Calculated properties

Ni₅AuZn₆ [Pmmm, No. 47], +1% biaxial strain parallel to (100) by SevenNet-0 (machine-learned potential) (remark: doubtful: it relaxed to a cell whose proportions differ from the given one's by over 8%) -> atomic volume 13 Å³ per atom
Ba₃Pb₂ [P4₃2₁2, No. 96] by SevenNet-l3i5 (machine-learned potential) -> atomic volume 43 Å³ per atom
zirconium disulphide [P2₁/c, No. 14] by GGA-PBEsol -> atomic volume 20 Å³ per atom
zinc-blende gallium mononitride [F4̄3m, No. 216] by PBE+D3(BJ) -> atomic volume 12 Å³ per atom [measured: GaN (P63mc): volume = 11.52 Å³/atom (diffraction)]
ordered Mg₀.₂₅Cd₀.₅Zn₀.₂₅S [P3m1, No. 156], P3m1 ordering, 40% unlike pairs by GGA-PBEsol -> atomic volume 23 Å³ per atom
ordered Mg₀.₅Zn₀.₅O [Cm, No. 8], +2.4% uniaxial deformation along [010] by rigid-ion Morse (force field) -> atomic volume 12 Å³ per atom
ordered Mg₀.₅Hg₀.₅Se [P4̄m2, No. 115] by GGA-PBE -> atomic volume 29 Å³ per atom
BiSbS₃ [R3m, No. 160] by rev-vdW-DF2 -> atomic volume 25 Å³ per atom